Q: What does DFT-PBE give for MgZnSSe [P3m1]?
A: The elastic stiffness c44 is 18.12 GPa.

Q: What does MACE-MPA-0 (machine-learned potential) give for HfSnSiGeO$_{8}$ [I$\bar{4}$]?
A: The elastic stiffness c44 is 60.26 GPa, the highest zone-center phonon frequency of the computed cell is 817.8 1/cm, the mixing energy relative to HfSnGe$_{2}$O$_{8}$ and HfSnSi$_{2}$O$_{8}$ in the I$\bar{4}$ structure is 6.138 meV atom⁻¹, the Poisson's ratio ν$_{H}$ in the Hill approximation is 0.331, the longitudinal wave speed c$_{L}$ in a polycrystal is 6.800 km s⁻¹ and the v$_{t}$ (polycrystal) is 3.416 km s⁻¹.

Q: What does PET-MAD-S 1.6 (machine-learned potential) give for Si$_{3}$As$_{3}$N [P6$_{3}$/m]?
A: The elastic stiffness c44 is 41.06 GPa, the Poisson's ratio ν$_{H}$ in the Hill approximation is 0.289, the longitudinal wave speed c$_{L}$ in a polycrystal is 5.870 km s⁻¹, the v$_{t}$ (polycrystal) is 3.199 km s⁻¹ and the Debye temperature (elastic) is 388.1 K.

Task: estimate the MACE-MPA-0 (machine-learned potential) result for Sc$_{3}$CuS$_{3}$Te$_{2}$ [P$\bar{6}$2m].
Answer: elastic stiffness c44 2.96 GPa, highest zone-center phonon frequency of the computed cell 358.9 1/cm and Poisson's ratio ν$_{H}$ in the Hill approximation 0.446

Task: estimate the DFT-PBE result for Ni2AuSn [Fm-3m].
Answer: elastic stiffness c44 63.19 GPa

Task: estimate the PET-OMAD-S (machine-learned potential) result for TaNbN$_{2}$ [P$\bar{3}$m1].
Answer: elastic stiffness c44 207.9 GPa

Task: estimate the PET-OMat-S+D3(BJ) (machine-learned potential) result for Hg$_{2}$ZnS$_{2}$Se [P3m1].
Answer: elastic stiffness c44 17.33 GPa, Poisson's ratio ν$_{H}$ in the Hill approximation 0.354, longitudinal wave speed c$_{L}$ in a polycrystal 3.429 km s⁻¹, v$_{t}$ (polycrystal) 1.628 km s⁻¹ and Debye temperature (elastic) 187.1 K

Task: estimate the DFT-PBEsol result for ScGa$_{3}$O$_{6}$ [R$\bar{3}$].
Answer: elastic stiffness c44 60.14 GPa, highest zone-center phonon frequency of the computed cell 662.3 1/cm, mixing energy relative to Ga$_{2}$O$_{3}$ and Sc$_{2}$O$_{3}$ in the R$\bar{3}$ structure 24.20 meV atom⁻¹, Poisson's ratio ν$_{H}$ in the Hill approximation 0.289, longitudinal wave speed c$_{L}$ in a polycrystal 7.232 km s⁻¹ and v$_{t}$ (polycrystal) 3.939 km s⁻¹

Q: What does SevenNet-0 (machine-learned potential) give for Rb$_{2}$FCl [P4/mbm]?
A: The elastic stiffness c44 is 1.09 GPa and the highest zone-center phonon frequency of the computed cell is 224.0 1/cm.

Task: estimate the r²SCAN+D3(BJ) result for HgZnSeTe [R3m].
Answer: elastic stiffness c44 15.71 GPa, Poisson's ratio ν$_{H}$ in the Hill approximation 0.340, longitudinal wave speed c$_{L}$ in a polycrystal 3.341 km s⁻¹, v$_{t}$ (polycrystal) 1.643 km s⁻¹ and Debye temperature (elastic) 179.9 K

Q: What does EAM (force field) give for NiCuAl$_{3}$ [P$\bar{3}$m1]?
A: The elastic stiffness c44 is 18.12 GPa, the Poisson's ratio ν$_{H}$ in the Hill approximation is 0.443, the longitudinal wave speed c$_{L}$ in a polycrystal is 4.876 km s⁻¹, the v$_{t}$ (polycrystal) is 1.564 km s⁻¹ and the Debye temperature (elastic) is 211.0 K.

In experiments on FeCoNi (alloy, Fm-3m), the Poisson's ratio is 0.34 (isotropic average from single-crystal sound velocities).
Q: What does PET-OMat-S (machine-learned potential) give for FeCoNi [P3m1]?
A: The elastic stiffness c44 is 61.67 GPa, the Poisson's ratio ν$_{H}$ in the Hill approximation is 0.347, the longitudinal wave speed c$_{L}$ in a polycrystal is 5.630 km s⁻¹, the v$_{t}$ (polycrystal) is 2.727 km s⁻¹ and the Debye temperature (elastic) is 407.9 K.

Q: What does PET-OMat-S (machine-learned potential) give for InGaSb$_{2}$ [P3m1]?
A: The elastic stiffness c44 is 17.80 GPa, the Poisson's ratio ν$_{H}$ in the Hill approximation is 0.272, the theoretical Vickers hardness (H$_{v}$, empirical model) is 3.152 GPa, the longitudinal wave speed c$_{L}$ in a polycrystal is 3.537 km s⁻¹, the v$_{t}$ (polycrystal) is 1.980 km s⁻¹ and the Debye temperature (elastic) is 203.8 K.

Task: estimate the MACE-MPA-0+D3(BJ) (machine-learned potential) result for MoSeTe [R3m].
Answer: elastic stiffness c44 14.02 GPa

Task: estimate the PET-MAD-S 1.6 (machine-learned potential) result for Al$_{5}$PAs$_{4}$ [I$\bar{4}$m2].
Answer: elastic stiffness c44 53.83 GPa, Poisson's ratio ν$_{H}$ in the Hill approximation 0.253, theoretical Vickers hardness (H$_{v}$, empirical model) 6.226 GPa, longitudinal wave speed c$_{L}$ in a polycrystal 6.017 km s⁻¹, v$_{t}$ (polycrystal) 3.459 km s⁻¹ and Debye temperature (elastic) 405.5 K

Task: estimate the PET-MAD-S 1.6 (machine-learned potential) result for HfZr$_{2}$Ti$_{2}$N$_{5}$ [I4/mmm].
Answer: elastic stiffness c44 103.7 GPa